Computed values

- bismuth sulfide (No. 166), sheet, 2 layers: r²SCAN+D3(BJ) calculated smallest direct gap 1.130 eV [experimental value: Bi2S3 (Pnma): smallest direct gap 1.7 eV (electrodeposited film)]
- LiMg6MnO8 (No. 123), substitutional hydrogen on the oxygen site (H_O) (next to 6 Mg), 1 in 16: r2SCAN (remark: doubtful: it includes the strain energy of another functional's geometry) substitution energy 5.26 eV
- RuNiGe4 (11-20) surface (No. 166), 6.1 Å film: PBEsol work function 4.60 eV
- hexagonal iron germanide (No. 191): LDA net moment 0.65 μB per atom [experimental value: FeGe (P213): net moment 0.5 μB/atom (on a bulk sample)]
- Sr2SnS4 (No. 40), neutral strontium vacancy defect (Vac_Sr) (6-fold site), 28-atom cell: HSE06@PBE calculated widest gap near the Fermi level 2.128 eV, calculated gap between filled and empty levels 1.008 eV, net spin moment of the cell 1.999 μB, largest spin moment on one atom 0.248 μB
- TaWGe2Si2 (C2/m): MACE-MPA-0 (machine-learned potential) shear modulus (Hill average) 133.7 GPa, Young's modulus (Hill average) 325.0 GPa
- ScInAl2N4 (No. 10), neutral indium-on-aluminum antisite (In_Al) (site 1 of 2), 32-atom cell, from the pure elements: PBE defect formation energy 3.80 eV
- pyrophanite (manganese titanate), substitutional vanadium on the titanium site, 1 in 8: PBE substitution energy 2.29 eV